Crystal	Symmetry	System	Theory	Remark	Result	experiment
Al2 Lu1 O6 Y1	P-3m1	-2% biaxial strain in the (10-10) plane	PBEsol	-	volume per atom 11.3 Å3/atom	-
L12 PdCu3	Pm-3m	-	PBE	-	volume per atom 13.0 Å3/atom	volume = 12.56 Å³/atom (diffraction)
Ge9 Sn1	Imm2	+2.25% uniaxial strain along [100]	GFN1-xTB (tight binding)	-	volume per atom 25.2 Å3/atom	-
O4 Si1 Ti1	Pmma	+1.5% biaxial strain in the (001) plane	PET-OMat-S (machine-learned potential)	-	strain energy 2.550 meV/atom; ⟨σ∥⟩ (tension positive) 1.309 GPa	-
C1 Si1	I-4m2	-1% biaxial strain in the (001) plane	PBEsol	doubtful	strain energy 2.072 meV/atom	-
Hf1 Si4 Ta1 Zr2	Pmmm	-	PBE	-	heat of formation -0.44 eV/atom	-
Al1 Ga5 P6	P3m1	-	HSE06	-	theoretical min. direct gap 2.325 eV	-
Bi1 Sb1 Te3	R3m	-	PBEsol	doubtful	DOS near EF (about ±0.2 eV) 0.307 states/eV per atom	-
Bi1 In1 N4 Sc2	P4/mmm	+2% biaxial strain in the (001) plane	PBEsol	-	out-of-plane strain ε⊥ for the (001) orientation -1.309 %	-
Fe1 Mn1 O3	R3c	at 3 GPa	PBEsol	-	relative volume variation -1.331 %	-
Ba2 O9 Sr1 Ti3	P-3m1	-	PBEsol	-	volume per atom 12.3 Å3/atom	-
Ga2 S1 Te1	R-3m	+1% biaxial strain in the (10-10) plane, other dimensions held	r2SCAN	-	average distance from each atom to its closest neighbor 2.741 angstrom; shortest center-to-vertex distance in the S coordination polyhedron 2.693 angstrom; maximum distance from S to its first-shell neighbors 2.716 angstrom	-
Ba2CuS3	P-6	at 3 GPa	PBEsol	-	theoretical Eg 0.00 eV	-
Co1 Mn1 Si1	Pnma	-	PBEsol	-	magnetization M 0.88 μ_B/atom	-
As8 Te9	R-3m	-	LDA	-	volume per atom 26.0 Å3/atom	-
Fe3 Li2 Nb1 O8	Cc	-	r2SCAN	-	magnetization M 0.00 μ_B/atom	-